Q: What does HSEsol give for A15 GaV₃?
A: The V/N is 14.0 Å^3/atom.

In the lab, TiS2 (P-3m1) shows a volume of 18.96 Å³/atom (diffraction).
Task: estimate the optB86b-vdW result for 1T-TiS2 [P-3m1].
Answer: V/N 18.8 Å^3/atom

Q: What does vdW-DF-cx give for wurtzite-derived N₃PZn₂?
A: The V/N is 10.5 Å^3/atom.

When Ca2Fe2O5 (Pnma) is measured, the volume is 12.46 Å³/atom (300 K, diffraction).
Q: What does revPBE give for brownmillerite Ca₂Fe₂O₅?
A: The V/N is 12.9 Å^3/atom.

Task: estimate the vdW-DF2 result for Hg3AsS4Cl [P63mc].
Answer: V/N 27.9 Å^3/atom

When AlO(OH) (Pmn21) is measured, the volume is 7.05 Å³/atom (diffraction).
Task: estimate the AM05 result for AlO(OH) [Pmn21].
Answer: V/N 7.0 Å^3/atom

Experimentally, Al2O4Zn (Fd-3m) has a volume of 9.44 Å³/atom (diffraction).
Task: estimate the rVV10 result for Al₂O₄Zn spinel.
Answer: V/N 9.8 Å^3/atom

In the lab, As2Zn3 (P42/nmc) shows a volume of 20.33 Å³/atom (diffraction).
Q: What does DFT (PBEsol) give for As₂Zn₃ [P4₂/nmc]?
A: The V/N is 19.9 Å^3/atom.